First-principles data

crystal; symmetry; case; method; remark; result; experimental value
Cs2GeH6; Fm-3m; -; DFT (r2SCAN); -; formation energy -0.1 eV per atom; -
MgZn2O3; P3m1, no. 156; -; rigid-ion Morse (force field); -; volume 12 Å³ per atom; -
bcc Ta; -; (001) in-plane biaxial strain of -1.5%; DFT (r2SCAN); -; "density of states within about 0.2 eV of the Fermi level 1.245 states/eV per atom; mean Fermi velocity 6.230 10⁵ m/s; Drude plasma energy (mean over directions) 8.942 eV; Drude plasma energy (in the basal plane) 9.052 eV; Drude plasma energy (along c) 8.719 eV; resistivity times mean free path, ρλ (mean over directions) 4.305 10⁻¹⁶ Ω m²"; unstrained Ta (Im-3m): plasma energy = 6.2 eV, plasma energy = 7.2 eV (295 K, Drude fit)
ZrWSi2; P-6m2, no. 187; -; DFT (PBEsol); -; theoretical band gap 0.0 eV; -
CaGaN; P4/nmm, no. 129; -; DFT (PBEsol); -; "resistivity from phonons at 300 K (in the basal plane) 9.378 μΩ cm; resistivity from phonons at 300 K (along c) 61.12 μΩ cm; electron-phonon coupling constant λ 0.259; electrons' mean free path at 300 K 18.62 nm"; -
CaZn5; P6/mmm, no. 191; same cell size and shape as CaCu5; DFT (PBEsol); -; "density of states within about 0.2 eV of the Fermi level 0.291 states/eV per atom; Drude plasma energy (mean over directions) 6.414 eV; Drude plasma energy (in the basal plane) 6.130 eV; Drude plasma energy (along c) 6.947 eV; resistivity times mean free path, ρλ (mean over directions) 11.22 10⁻¹⁶ Ω m²; resistivity times mean free path, ρλ (in the basal plane) 11.72 10⁻¹⁶ Ω m²"; -
ScMg; Pm-3m, no. 221; same cell size and shape as ScAg; DFT (r2SCAN); -; "density of states within about 0.2 eV of the Fermi level 1.007 states/eV per atom; mean Fermi velocity 3.579 10⁵ m/s; shear modulus (Hill average) 44.71 GPa; Young's modulus (Hill average) 114.7 GPa; elastic constant C11 113.2 GPa; elastic constant C12 75.47 GPa"; -
NaCuSi; P63/mmc, no. 194; -; DFT (PBEsol); without LO-TO splitting; highest zone-center phonon 352 cm⁻¹; -